1. Cs2ThBr5Cl (space group I4mm): r²SCAN+rVV10 calculated smallest direct gap 4.49 eV, calculated band gap with SOC 4.37 eV
2. C₇H₆BFO₃ (space group P1̄, No. 2): HSE06 hybrid DFT calculated smallest direct gap 3.89 eV, calculated band gap with SOC 3.85 eV
3. Ca(HSeO4)2·H2O (space group P21/c): HSE06 hybrid DFT calculated smallest direct gap 5.83 eV, calculated band gap with SOC 5.84 eV
4. AgZnFeF₆ (space group P3̄1c, No. 163): HSE06 hybrid DFT calculated smallest direct gap 3.32 eV
5. Cs2Ti6O13 (space group C2/m): HSE06 hybrid DFT calculated smallest direct gap 4.39 eV, calculated band gap with SOC 4.15 eV
6. C₁₇H₁₁Br₂NO₂ (space group P1̄, No. 2): HSE06 hybrid DFT calculated smallest direct gap 2.03 eV, calculated band gap with SOC 1.93 eV
7. BeGeN2 (space group I-42d): GW (G0W0@r²SCAN) calculated smallest direct gap 5.06 eV, renormalisation factor Z at the valence-band maximum 0.80, Z factor at the conduction band edge 0.84, calculated band gap with SOC 4.99 eV, calculated E_g^dir (with SOC) 5.06 eV [experiment: BeGeN2 (Pmc21): band gap 4.9 eV (powder, diffuse reflectance)]
8. BiScO₄ (space group P2/c, No. 13): HSE06 hybrid DFT calculated smallest direct gap 2.61 eV, calculated band gap with SOC 2.63 eV, calculated E_g^dir (with SOC) 2.66 eV